rutile titanium dioxide, (100) in-plane biaxial strain of -1.5% by rigid-ion Morse (force field) -> volume 10.3 A^3/atom; vs measured: unstrained TiO2 (P42/mnm): volume = 10.41 Å³/atom (diffraction)